Computed values

[DFT-r2SCAN] trigonal RuRh in P-3m1, No. 164: volume = 13.6 Å3/atom
[DFT-r2SCAN] orthorhombic Ba2SiO4: volume = 16.0 Å3/atom; vs experimental value: volume 15.84 Å³/atom (diffraction)